formula; space group; case; functional; remark; result; experiment
tetragonal Ba₃HfO₉Ti₂; No. 99; under biaxial strain of -3.6% in the (001) plane; GGA-PBE; -; mean in-plane stress, positive in tension -5.250 GPa; -
tetragonal MoO₅V; No. 85; -; DFT-LDA; -; magnetic moment 0.10 μB per atom; -
WN; P63/mmc; -; GGA-PBEsol; -; "density 16.39 g/cm³; mean distance to the nearest neighbour 2.162 Å; lattice constant a 2.835 Å; lattice constant c 11.51 Å; mean distance from the W site to its 6 nearest neighbours 2.180 Å"; WN (hexagonal, P-6m2): density 15940 kg/m³
GeSi2C2Sn; Cm; +1% uniaxial strain along [010]; PET-OMAD-S (machine-learned potential); -; volume 15.1 Å³ per atom; -
hexagonal BrIn₂P; No. 187; -; rev-vdW-DF2; -; formation energy -0.22 eV per atom; -
orthorhombic CoFeNiPt; No. 47; under biaxial strain of +0.8% in the (010) plane; EAM (force field); -; volume 11.8 Å³ per atom; -
trigonal Al₃AsP₂; No. 164; under biaxial strain of +3% in the (0001) plane; rSCAN; -; density of states within about 0.2 eV of the Fermi level 0.321 states/eV per atom; -
monoclinic B₃BiCo₄O₁₀; No. 8; -; r²SCAN; -; largest spin moment on one atom 2.700 μB; -
cubic O₈WZn₆; No. 225; at 2 GPa; PET-OMAD-S (machine-learned potential); -; volume 10.6 Å³ per atom; -
Sn2SSe; R-3m; -; GGA-PBEsol; -; "density 5.793 g/cm³; mean distance to the nearest neighbour 2.913 Å; lattice constant a 4.136 Å; lattice constant c 40.46 Å; mean distance from the Sn site to its 6 nearest neighbours 2.923 Å"; -
orthorhombic BaO₆SrTiZr; No. 25; under biaxial strain of +4.5% in the (001) plane; MACE-MPA-0 (machine-learned potential); -; volume 14.9 Å³ per atom; -
MoP; P-6m2; -0.8% uniaxial strain along [0001]; GGA-PBEsol; -; volume 14.1 Å³ per atom; unstrained MoP (P-6m2): volume 14.35 Å³/atom (diffraction)
trigonal Ag₅HgO₆Sb; No. 163; under biaxial strain of -3.6% in the (112̄0) plane; GGA-PBE; -; strain normal to the (11-20) plane 5.138 %; -
hexagonal AlB₃N₄; No. 187; -; r2SCAN+rVV10; -; hole mass (harmonic mean over directions) 1.232 m_e; -
orthorhombic Nb₂O₅; No. 59; -; PBE+D2; doubtful: it includes the strain energy of another functional's geometry; energy relative to the I4/mmm structure -164.2 meV/atom; -
trigonal Cd₂SSe; No. 156; under biaxial strain of +1.5% in the (0001) plane; Stillinger-Weber (force field); -; lowest optical phonon at the zone centre (negative if imaginary) 84.16 cm⁻¹; -
cubic MoNa₂O₄; No. 227; -1% strain applied along the [001] axis; GGA-PBEsol; -; "hole mass (harmonic mean over directions) 7.295 m_e; energy relative to the unstrained cell 0.345 meV/atom; uniaxial stress, positive in tension -0.927 GPa"; -
hexagonal AsIn₃P₂; No. 186; -; MACE-MPA-0+D3(BJ) (machine-learned potential); -; "shear modulus (Hill average) 25.13 GPa; Young's modulus (Hill average) 66.75 GPa; energy relative to the P3m1 order with 33% unlike pairs -0.459 meV/atom; Poisson's ratio (Hill average) 0.328; Vickers hardness (empirical estimate) 3.794 GPa; longitudinal speed of sound in a polycrystal 4.444 km/s"; -
PtTe₂; -; sheet; GGA-PBEsol; -; lowest optical phonon at the zone centre (negative if imaginary) 131.7 cm⁻¹; -
orthorhombic MgO₂Zn; No. 31; under biaxial strain of -0.5% in the (001) plane; rigid-ion Morse (force field); -; "energy relative to the unstrained cell 0.128 meV/atom; mean in-plane stress, positive in tension -0.323 GPa"; -
FeAlO3; R-3; -; GGA-PBEsol; -; magnetic moment 0.00 μB per atom; FeAlO3 (orthorhombic, Pna21): saturation moment per atom 0.08 μB (powder, approximate, spontaneous magnetization per Fe)
tetragonal Al₅Cu₃Pt₂; No. 123; -; revPBE; doubtful; density of states within about 0.2 eV of the Fermi level 0.296 states/eV per atom; -
hexagonal Hg₃Li; No. 194; under biaxial strain of +2.4% in the (0001) plane; GGA-PBEsol; -; "density of states within about 0.2 eV of the Fermi level 0.296 states/eV per atom; mean in-plane stress, positive in tension 0.949 GPa"; -
InGaAl2N4; Pm; +2.25% biaxial strain in the (010) plane; DFT-LDA; -; computed band gap 1.37 eV; -
tetragonal AlN₂Sc; No. 141; -; GGA-PBE; -; formation energy -1.52 eV per atom; -
rhombohedral Ge₃Ru₄Si; No. 146; under biaxial strain of +1% in the (0001) plane; GGA-PBE; doubtful: the gap is so narrow that the bands may be crossed or inverted; computed band gap 0.12 eV; -
SbNbSe2Te2; P-6m2; -; PBE+D3(BJ); -; "density 7.177 g/cm³; mean distance to the nearest neighbour 2.836 Å; lattice constant a 3.486 Å; lattice constant c 13.80 Å; mean distance from the Sb site to its 6 nearest neighbours 3.068 Å"; -
Sr2PbTiO6; P4/mmm; -; MACE-MPA-0 (machine-learned potential); -; formation energy -2.49 eV per atom; -
tetragonal Ga₄InN₅; No. 119; -; revPBE; -; volume 12.8 Å³ per atom; -
ScCuMn2S4; P4/mmm; at 8 GPa; GGA-PBEsol; -; "density of states within about 0.2 eV of the Fermi level 0.581 states/eV per atom; spin polarisation near the Fermi level 33.15 %; largest spin moment on one atom 0.989 μB"; -
tetragonal Co₃Mn₃Pt₂; No. 99; -; PET-OMat-S (machine-learned potential); not the ground state; lowest optical phonon at the zone centre (negative if imaginary) 90.31 cm⁻¹; -
rhombohedral LiSbTe₂; No. 166; -; HSE06@PBE; -; computed band gap 1.07 eV; -